DFT results

HSE12 predicts that Ru3Al2Si (space group P4/mmm) has a calculated E_gap of 0.0 eV.
PBEsol gives IrPt2Fe (space group Pmmm) (remark: not the ground state) a lowest optical-branch frequency at the BZ center (negative for an imaginary mode) of 94.19 1/cm.
GAM gives Sc4P3Se (space group I4/mmm) a DOS within ~0.2 eV of EF of 0.242 states/eV per atom.
vdW-DF-C09 predicts that La5PdSn2 (space group I4/mmm) has a DOS within ~0.4 eV of EF of 1.030 states/eV per atom.
rVV10 predicts that Na2Bi2O2SSe (space group P4mm) has a hole effective mass (harmonic mean over directions) of 0.848 m_e.
r²SCAN+D3(BJ)-ATM predicts that Sr4N2HCl (space group R-3m) has a lowest optical-branch frequency at the BZ center (negative for an imaginary mode) of 45.66 1/cm, an average electronic part of the relative permittivity of 4.662, an isotropically averaged refractive index n(λ → ∞) of 2.159 and a ne − no of -0.078.
PET-OMAD-S (machine-learned potential) gives LaYSe2 (space group P4/mmm) a B0 of 79 GPa.
SevenNet-0 (machine-learned potential) predicts that Au2AgIn (space group I-4m2) (remark: without LO-TO splitting) has a highest optical phonon frequency at Γ of 116 1/cm.
PBEsol gives ZrNiGe (space group P4/nmm) an atomic volume of 15 Å^3/atom.
LDA gives RbMgH2F (space group P4/mmm) a Debye temperature from elastic constants of 484.6 K.
r2SCAN gives GeSi5 (space group P3m1) (pressurized to 1 GPa) a calculated minimum direct band gap of 1.802 eV.
PET-OMat-S (machine-learned potential) gives Mo2Ru2CN (space group Pm) a ΔEf of 0.1 eV/atom.
r2SCAN predicts that Pb5S2SeTe2 (space group C2/m) has a lattice parameter along the a axis of 14.63 Å, a lattice constant b of 4.409 Å, a lattice parameter c of 10.80 Å, a volumetric mass density of 7.856 g/cc, an average nearest-neighbor distance of 3.055 Å and an interaxial angle β in the conventional cell of 119.5 °.
PBEsol gives Y3Lu3WO12 (space group R3) a ΔEf of -3.4 eV/atom.
In experiments on MgAl2S4 (Pnma), the volume is 19.10 Å³/atom (diffraction). PET-MAD-S 1.6+D3(BJ) (machine-learned potential) gives MgAl2S4 (magnesium thioaluminate) (space group P-42m) an atomic volume of 21 Å^3/atom.
PBEsol gives La2OSe2 (space group Ibam) a lowest optical-branch frequency at the BZ center (negative for an imaginary mode) of 81.10 1/cm.
r2SCAN gives BaHBrCl (space group Pm) a lowest optical-branch frequency at the BZ center (negative for an imaginary mode) of 46.76 1/cm.
PBEsol gives Cs2Ni2CoS4 (space group Fmmm) a largest normal-mode wavenumber at the simulation cell's Brillouin-zone center of 383.1 1/cm and a max. atomic spin moment ms of 0.882 μ_B.
MACE-MPA-0 (machine-learned potential) gives CaMnS2O8 (space group C2/m) a lowest optical-branch frequency at the BZ center (negative for an imaginary mode) of 54.83 1/cm.
r2SCAN gives NaGaGeSe3S (space group P1) a ΔEf of -0.7 eV/atom.
r2SCAN predicts that MgLaAuP2 (space group P3m1) has an atomic volume of 22 Å^3/atom.
LDA gives Cu2SiS3 (space group Imm2) (ε_biax = -2.25% in the (010) plane) an atomic volume of 16 Å^3/atom.
rSCAN predicts that VCo3Se4 (space group P-43m) has an atomic volume of 19 Å^3/atom.
HSE06 gives Cu3Au2Sn (space group C2/m) (remark: without LO-TO splitting) a highest optical phonon frequency at Γ of 181 1/cm.